DFT results

* BPS3 (R-3): r2SCAN+rVV10 formation energy -0.4 eV per atom
* Ac5As3Ba2S4 (I4/mmm): r2SCAN meta-GGA formation energy -2.1 eV per atom
* AgCaCl3 (R3c): r2SCAN+rVV10 formation energy -1.9 eV per atom
* Ir7Ti (Fm-3m): r2SCAN meta-GGA formation energy -0.4 eV per atom
* AsCdGe2MgP3 (P1): r2SCAN+rVV10 formation energy -0.3 eV per atom
* Mg2SeS (Pnma): r2SCAN meta-GGA formation energy -1.5 eV per atom
* Mn3O(SeO3)3 (C2/m): r2SCAN meta-GGA formation energy -1.4 eV per atom
* CsSi16Te4Zr22 (Cmmm): r2SCAN meta-GGA formation energy -0.9 eV per atom
* CuIn2NaTe5Zn (P212121): r2SCAN meta-GGA formation energy -0.5 eV per atom
* Al3O12Ti2Y3 (Ia-3d): r2SCAN meta-GGA formation energy -3.5 eV per atom
* CuLiO (I4/mmm): HSEsol formation energy -1.3 eV per atom [experiment: formation enthalpy -391.9 kJ/mol (powder, 298 K, oxide melt drop solution calorimetry)]
* BaS32Sc31 (P4/mmm): r2SCAN meta-GGA formation energy -2.1 eV per atom